We ran DFT (LDA) on the (101) surface of Ti5CuAl4 (P4/mmm) (11.1 Å film) (remark: doubtful: it includes the strain energy of another functional's geometry) and found that its surface energy is 2.5 J/m2.
When the point defect In_{Sn} (site 2 of 3) in HfSn3S8 (Pm, monoclinic) (site fraction 1/6) is calculated with r2SCAN+rVV10, the computed widest gap near the Fermi level is 0.864 eV and the computed gap between filled and empty levels is 0.000 eV.
We ran DFT-r2SCAN on antiperovskite MgCo3C and found that its lattice constant a is 3.759 Å. In the lab, it shows a = 3.802 Å (powder X-ray diffraction).
When the point defect Cu_{Ge} (site 2 of 2) in 4H-Ge (site fraction 1/32) is calculated with DFT-r2SCAN, the lattice constant a is 3.984 Å, the lattice constant c is 13.18 Å, the mean distance from the doped site to its 4 nearest neighbours is 2.339 Å and the change in volume per atom is -0.659 %.
We ran DFT-HSE06 on the neutral point defect V_{Y} (next to 3 S and 3 Te) in Y3Te2S2 (P-1, triclinic) (35 atoms per supercell) and found that its density of states within about 0.4 eV of the Fermi level is 0.149 states/eV per atom.
We ran DFT-r2SCAN on Lu4Te3S3O (C2, monoclinic) and found that its mean electron effective mass is 0.25 m_e.
When the point defect Rh_{Zr} in c-Zr3N4 (I-43d, cubic) (dopant: Rh, 16.7%) is calculated with optB86b-vdW (remark: doubtful: the moment doesn't fit the electron count, so bands are partly filled on this k-mesh), the net spin moment of the cell is 0.604 μB and the largest spin moment on one atom is 0.287 μB.
When the neutral point defect V_{Te} (site 1 of 3) in MgSn4Te5 (C2/m, monoclinic) (30 atoms per supercell) is calculated with B3PW91 (remark: doubtful), the computed widest gap near the Fermi level is 0.707 eV and the computed gap between filled and empty levels is 0.707 eV.
We ran optB88-vdW on a neutral O interstitial in Pt5Zn6 (Immm) (33-atom cell) and found that its density of states within about 0.4 eV of the Fermi level is 0.249 states/eV per atom.
When the neutral point defect Ar_{i} in Ca2MnBr6 (P-31m, trigonal) (27 atoms per supercell) is calculated with rVV10, the net spin moment of the cell is 15 μB and the largest spin moment on one atom is 4.463 μB.
We ran rMS-RPBEl on the (010) face of HgSnS (P2_1/m, monoclinic) (t_film = 6.0 Å) (remark: doubtful: it includes the strain energy of another functional's geometry) and found that its surface energy is 0.1 J/m2.
We ran DFT-HSE06 on a neutral Ta-on-Ag antisite (next to 6 Ag, 2 Al and 4 Ti) in Ti2TaAg3Al6 (I4mm) (48-atom cell, from the pure elements) (remark: doubtful: it includes the strain energy of another functional's geometry) and found that its formation energy is 0.9 eV.
When the (100) face of HfSbTe (Immm, orthorhombic) (t_film = 9.6 Å) is calculated with SevenNet-0 (machine-learned potential), the surface energy is 0.9 J/m2.
We ran DFT (LDA) on the neutral point defect H_{i} in In6ReO12 (R-3, rhombohedral) (38 atoms per supercell) and found that its computed widest gap near the Fermi level is 1.804 eV and its computed gap between filled and empty levels is 0.000 eV.
When the (100) face of Ir8Cu (I4/mmm, tetragonal) (t_film = 4.0 Å) is calculated with r2SCAN+SOC (remark: doubtful: it includes the strain energy of another functional's geometry), the surface energy is 3.0 J/m2.
When Ga3AlSb4 (P-4m2, tetragonal) is calculated with DFT-HSE06, the computed widest gap near the Fermi level is 1.002 eV and the computed gap between filled and empty levels is 1.002 eV.